DFT results

With hybrid DFT (HSE06), we obtain for CdHgS2 (cadmium mercury sulfide) in R3m a theoretical minimum direct band gap of 1.019 eV.
With mTASK, we obtain for Janus SnSSe (uniaxial strain ∥ [11-20]: +2%) a theoretical minimum direct band gap of 2.346 eV.
Calculations on Pb4SSe2Te in P-4m2 with GAM yield a theoretical minimum direct band gap of 0.645 eV.
With B3LYP, we obtain for LuYO3 (lutetium yttrium oxide) in P21/m (with the lattice vectors of LaYO3) a theoretical minimum direct band gap of 4.740 eV.
With DD-r2SCANH, we obtain for LN-type ZnTiO3 (+3% (0001) biaxial strain, out-of-plane dimension fixed) a theoretical minimum direct band gap of 5.151 eV. Experiment gives unstrained ZnTiO3 (R-3) a band gap of 3.06 eV.
With PBE0-1/3, we obtain for trirutile-type MgBi2O6 (uniaxial strain ∥ [001]: +2%) a theoretical minimum direct band gap of 2.249 eV. Experiment gives unstrained MgBi2O6 (trirutile, P42/mnm) a band gap of 1.66 eV (powder, UV-Vis diffuse reflectance).
Calculations on Ga3AlP2As2 in P3m1 (uniaxial strain ∥ [1-100]: +0.8%) with r2SCAN+D3(BJ)-ATM yield a theoretical minimum direct band gap of 1.372 eV.
With WC, we obtain for Ca3BN3 in P4/mmm a theoretical minimum direct band gap of 0.490 eV.
With HSE12s+SOC, we obtain for In3GaAlSb5 in R3m (+3% shear strain between [0001] and [1-100]) (remark: doubtful: the gap is so narrow that the bands may be crossed or inverted) a theoretical minimum direct band gap of 0.115 eV.
Calculations on Na2CuAg3Cl6 (sodium copper silver chloride) in C2 (-3.6% (100) biaxial strain, out-of-plane dimension fixed) with DFT (PBEsol) yield a theoretical minimum direct band gap of 1.039 eV.
Calculations on Cs3Rb2CuSb2 (cesium rubidium copper antimonide) in R-3m with HISS yield a theoretical minimum direct band gap of 2.102 eV.
Calculations on Rb2TaSBr5 in I4mm (with the lattice vectors of Cs2TaSBr5) with DD-r2SCANH yield a theoretical minimum direct band gap of 4.268 eV.
With DFT (PBEsol), we obtain for FrScS2 in P63/mmc (on the lattice of FrScSe2) a theoretical minimum direct band gap of 1.780 eV.
With hybrid DFT (HSE06), we obtain for CdZn4S3Te2 in Imm2 a theoretical minimum direct band gap of 1.701 eV.
With evGW0@r2SCAN, we obtain for AgRhPbS4 in Imma a theoretical minimum direct band gap of 0.615 eV.
Calculations on ReAlGe in P4/nmm (on the lattice of ReAlSi) with hybrid DFT (HSE06) yield a theoretical minimum direct band gap of 1.506 eV.